| crystal | space group | case | theory | remark | result | experiment |
|---|---|---|---|---|---|---|
| Bi2SeTe2 | - | sheet, +1% uniaxial strain in its plane, at right angles to a shortest lattice vector | GGA-PBE | - | effective mass of electrons 0.10 m_0 | - |
| Al4NbRu5 | P4/m | +4.5% shear strain between [110] and [001] | CHGNet 0.3.0 (machine-learned potential) | - | E_strained − E_unstrained 4.016 meV per atom; stress in shear 2.090 GPa | - |
| InSbSe3 | R3m, no. 160 | - | LDA | - | atomic volume 24.8 Å³/atom | - |
| CdHgSSe | R3m, no. 160 | - | HSE06 | - | theoretical VBM–CBM gap 0.46 eV | - |
| PbHgZnS3 | P3m1, no. 156 | - | GGA-PBE | - | theoretical lowest direct bandgap 0.835 eV | - |
| Pb2SnSe3 | Pmmm, no. 47 | at 1.5 GPa | GGA-PBE | - | atomic volume 26.0 Å³/atom | - |
| MgGa2As2 | Cmmm, no. 65 | - | r²SCAN | - | E_f 0.15 eV atom⁻¹ | - |
| Ga2AlPAs2 | Imm2 | +0.5% biaxial strain in the (001) plane | RPBE | - | theoretical lowest direct bandgap 0.946 eV | - |
| Pb2Hg3S4Se | Imm2, no. 44 | - | GGA-PBE | doubtful | hole effective mass mh* harmonically averaged over directions 0.611 m_0 | - |
| Mo3Si5C8 | P3m1, no. 156 | +2% biaxial strain in the (10-10) plane | PET-OMAD-S (machine-learned potential) | - | E_strained − E_unstrained 11.45 meV per atom; average in-plane stress (tensile positive) 8.327 GPa | - |
| TaCu | C2/m | +2% biaxial strain in the (010) plane, other dimensions held | GGA-PBE | - | density of electronic states g(E) within roughly 0.2 eV on either side of the Fermi level 0.759 states/eV per atom; E_strained − E_unstrained 13.60 meV per atom; average in-plane stress (tensile positive) 6.769 GPa | - |
| open-framework Si (Si24) | Cmcm, no. 63 | - | GGA-PBE | - | G_VRH 47.63 GPa; Young's modulus (Voigt–Reuss–Hill average) 118.6 GPa; ΔE vs. the cubic diamond phase 90.78 meV per atom; Poisson's ratio (Voigt–Reuss–Hill average) 0.245; calculated Vickers hardness (empirical relation) 7.192 GPa | Si (Fd-3m): shear modulus = 66.6 GPa (isotropic aggregate from single-crystal data), Young's modulus = 160 GPa (roughly); Si (cubic, Fd-3m): Poisson's ratio = 0.28, Knoop hardness = 1150 kgf/mm² (298 K) |
| cubic PbTiO3 | - | at 8 GPa | PBE0 | - | theoretical VBM–CBM gap 3.34 eV | - |
| Na2BaMgPNO8 | P3 | +2.4% uniaxial strain along [11-20] | rev-vdW-DF2 | - | theoretical VBM–CBM gap 4.27 eV | - |
| Cu2Co3Ni3 | P4mm, no. 99 | - | EAM (force field) | - | bulk modulus B0 168 GPa | - |
| Ir2Pd2GeSi | P3m1, no. 156 | +1.5% biaxial strain in the (10-10) plane | WC | - | density of electronic states g(E) within roughly 0.2 eV on either side of the Fermi level 0.561 states/eV per atom | - |
| NaLiTa2O6 | R3, no. 146 | - | HSE06@PBE | - | theoretical lowest direct bandgap 5.237 eV | - |
| Ba4Ti3O10 | Cmce | at 6 GPa | r²SCAN | - | atomic volume 13.3 Å³/atom | - |
| Sr3Hg | Fm-3m, no. 225 | - | r²SCAN | - | density of electronic states g(E) within roughly 0.2 eV on either side of the Fermi level 0.695 states/eV per atom; mean Fermi velocity ⟨vF⟩ 3.058 10⁵ m/s | - |
| LaAuTi2O6 | P4/mmm, no. 123 | - | MACE-MPA-0 (machine-learned potential) | - | softest optical mode frequency at q = 0 (negative if unstable) 28.96 cm^-1 | - |
| B1 MgTe | - | started as P3221 | PET-MAD-S 1.6+D3(BJ) (machine-learned potential) | - | E_f -1.02 eV atom⁻¹ | MgTe (wurtzite, P63mc): formation enthalpy = -209.2 kJ/mol (298 K) |
| Sn3Ge3As8 | R-3m, no. 166 | - | GGA-PBE | - | atomic volume 25.5 Å³/atom | - |
| Al2PAs | Cm, no. 8 | - | PBE+D4 | doubtful | effective mass of electrons 0.32 m_0 | - |
| Cr2Te3 | R-3, no. 148 | +0.5% biaxial strain in the (11-20) plane | GGA-PBEsol | - | lattice parameter along the a axis 6.787 Å; c 18.01 Å; ρ 6.780 g/cm3; mean nearest-neighbour distance 2.685 Å; shortest center-to-vertex distance in the Cr coordination polyhedron 2.679 Å; maximum distance from Cr to its first-shell neighbors 3.078 Å | unstrained Cr2Te3 (P-31c): density = 7 g/cm³ |